tetragonal CdMnO$_3$ (space group I4/mcm) was studied in LDA, where its net magnetic moment equals 0.00 μB per atom.
monoclinic ferrous chloride (space group C2/m) was studied in PBE+D2 (remark: not the ground state), where its net magnetic moment equals 0.00 μB per atom. Experiment gives FeCl2 (R-3m) a saturation moment per atom of 1.467 μB (single crystal, in a saturating field, 4.2 K, saturation magnetisation above the metamagnetic transition).
Within PBEsol, Mn2PtNi5 (space group Pmmm) (on the lattice of Mn2CoNi5) is found to have a net magnetic moment of 1.03 μB per atom.
Within rev-vdW-DF2, tetragonal ZnFeSe$_2$ (space group P$\bar{4}$m2) (uniaxially strained by -2% along [001]) is found to have a net magnetic moment of 0.00 μB per atom.
Within PBEsol, SmY (space group P63/mmc) (remark: not the ground state) is found to have a net magnetic moment of 3.34 μB per atom.
Within r²SCAN+rVV10, a sheet of CdNiCl4 is found to have a net magnetic moment of 0.33 μB per atom.
rhombohedral CrWN$_2$ (space group R$\bar{3}$m) was studied in LDA (remark: not the ground state), where its net magnetic moment equals 0.63 μB per atom.
Within LDA, Mn3Fe2O5 (space group R-3m) is found to have a net magnetic moment of 2.15 μB per atom.
Within r2SCAN, TiReSe4 (space group P-6m2) is found to have a net magnetic moment of 0.14 μB per atom.
monoclinic IrRh$_2$Co$_3$ (space group Cm) (+4.5% shear, axes [010] and [001]) was studied in LDA, where its net magnetic moment equals 0.84 μB per atom.
monoclinic RbFeTe$_2$ (space group C2/c) (+1.5% biaxial strain parallel to (100), zero out-of-plane strain) was studied in r2SCAN, where its net magnetic moment equals 0.00 μB per atom.
Within r2SCAN, tetragonal V$_2$MnFe (space group P4/mmm) (remark: doubtful) is found to have a net magnetic moment of 0.19 μB per atom.
Rb4Cr2O5 (space group Cm) was studied in r2SCAN, where its net magnetic moment equals 0.00 μB per atom.
Within PBEsol, L12 Ni$_3$Mn is found to have a net magnetic moment of 1.13 μB per atom. As measured, Ni3Mn (Pm-3m) has a saturation moment per atom of 1.1 μB (Cu3Au(L1_2) type, ordered, extrapolated to 0 K, highest reported value).
Within r2SCAN, a nanosheet of titanium trifluoride (in-plane strain: +2%, biaxial) is found to have a net magnetic moment of 0.25 μB per atom.
MoSn3S8 (space group R-3m) (-2.4% biaxial strain in the (11-20) plane) was studied in RPBE (remark: doubtful: the run may have ended in a false, metastable or unconverged electronic or spin state), where its net magnetic moment equals 0.00 μB per atom.
Within PBE, orthorhombic Sr$_2$RhO$_2$S$_2$ (space group Imm2) (+3% biaxial strain parallel to (001), zero out-of-plane strain) is found to have a net magnetic moment of 0.12 μB per atom.
Within PBE, trigonal Ru$_2$IrCo (space group P3m1) (biaxial ε$_∥$ = -1%, (0001) plane) is found to have a net magnetic moment of 0.40 μB per atom.
monoclinic Mn$_3$BPO$_7$ (space group Cm) was studied in r2SCAN, where its net magnetic moment equals 0.00 μB per atom.
hexagonal CoPd (space group P$\bar{6}$m2) (at the lattice parameters of CoFe) was studied in PBEsol, where its net magnetic moment equals 1.02 μB per atom. Experiment gives unstrained CoPd (alloy, Fm-3m) a saturation moment per atom of 1.165 μB (magnetic induction).
Within PBEsol, FeNiO2 (space group P4/mmm) (-2.25% biaxial strain in the (001) plane) is found to have a net magnetic moment of 1.39 μB per atom.
Within PBE, Co2Cu2InGa (space group P-6m2) is found to have a net magnetic moment of 0.34 μB per atom.
Within PBEsol, tetragonal La$_2$FeScO$_6$ (space group P4/mmm) (external pressure of 20 GPa) is found to have a net magnetic moment of 0.22 μB per atom.
Within PBEsol, cubic nickel (space group Fm$\bar{3}$m) (remark: doubtful) is found to have a net magnetic moment of 0.60 μB per atom. Experimentally, it has a saturation moment per atom of 0.606 μB (at absolute zero).
tetragonal AgNi (space group P4/mmm) was studied in r2SCAN, where its net magnetic moment equals 0.20 μB per atom.
Within PBE, rhombohedral Mn$_3$BiO$_8$ (space group R$\bar{3}$m) is found to have a net magnetic moment of 0.67 μB per atom.
Within PBE, monoclinic trivanadium tetrasulfide (space group C2/m) (AFM, alternating (010) planes) is found to have a net magnetic moment of 0.00 μB per atom.
Within PBE+D3(BJ), hexagonal TaReS$_4$ (space group P$\bar{6}$m2) is found to have a net magnetic moment of 0.04 μB per atom.
cubic Co$_3$Te$_4$ (space group Fd$\bar{3}$m) (biaxial ε$_∥$ = +2%, (001) plane) was studied in PBE, where its net magnetic moment equals 0.00 μB per atom.
tetragonal CoAg (space group P4/mmm) was studied in PBEsol, where its net magnetic moment equals 0.89 μB per atom.
Within PBE, orthorhombic La$_2$FeNiGa$_4$ (space group Amm2) (biaxial ε$_∥$ = +1.2%, (001) plane) is found to have a net magnetic moment of 0.26 μB per atom.
Within PBE+U, NaNiTiF6 (space group P321) is found to have a net magnetic moment of 0.11 μB per atom.